Simulation summary

At the rev-vdW-DF2 level, MoS2Te2Ti [No. 187] shows a cell volume per atom of 21.6 Å³ per atom. At the vdW-DF-C09 level, Mn3PdPt2 [No. 156] (FM state) shows a net spin moment of 1.56 μB/atom. According to r²SCAN, spinel CoFe2O4 [No. 227] (under an applied pressure of 3 GPa) has a maximum atom-resolved spin moment of 4.129 Bohr magnetons. At the r2SCAN+D3(BJ) level, C16H10ZnN4O2 [No. 2] (uniaxial strain ∥ [100]: -2.4%) (remark: doubtful: the cell isn't fully relaxed) shows a hole effective mass m_h* harmonically averaged over directions of 2.186 m₀, a strain energy per atom of 0.038 meV/atom and a tension-positive uniaxial stress of -0.105 GPa. At the HSE06 level, LiLu2NbO6 [No. 14] ((010) biaxial strain, ε = -0.8%) shows a maximum first-shell bond length around lutetium of 2.746 Å and a strain perpendicular to the (010) plane of 0.479 %. According to LDA, Co4FePt [No. 191] has a calculated bandgap of 0.00 eV. At the r2SCAN+D4 level, C4H9NO3 [No. 19] shows a cell volume per atom of 7.7 Å³ per atom. As measured, it has a volume of 7.80 Å³/atom (12 K, diffraction). According to r²SCAN, PtCo4Ni3 [Pmm2] (+1% biaxial strain in the (010) plane) has a net spin moment of 1.25 μB/atom. According to PBEsol, Co4IrZr [No. 216] (uniaxial strain ∥ [001]: +0.5%) has a cell volume per atom of 12.5 Å³ per atom. At the HSE06 level, Al3Fe2RhZr3 [No. 189] shows an electronic density of states near the Fermi level (within about 0.2 eV) of 0.564 states/eV per atom. At the r²SCAN level, MnPd2Co3 [C2/m] (remark: doubtful: two programs disagree under PBEsol) shows an electronic density of states near the Fermi level (within about 0.2 eV) of 0.700 states/eV per atom. At the MS-B86bl level, VNi [Amm2] (remark: doubtful: it includes the strain energy of another functional's geometry) shows an E − E(CsCl-type) of -68.29 meV/atom. According to optB86b-vdW, CdHgZn2Te4 [Cm] (-1% biaxial strain in the (001) plane) has a calculated bandgap of 0.29 eV. At the LDA level, C2Ge5SiSn2 [No. 8] shows a calculated bandgap of 0.00 eV. According to revTPSS, Ba2AgSbO6 [I4/m] (remark: doubtful: it includes the strain energy of another functional's geometry) has an E_form of -1.77 eV per atom. According to SCAN0, Bi4Ca4CsK2Rb [No. 107] (lattice fixed to that of CsRbK2Ca4Sb4) has a calculated bandgap of 2.31 eV.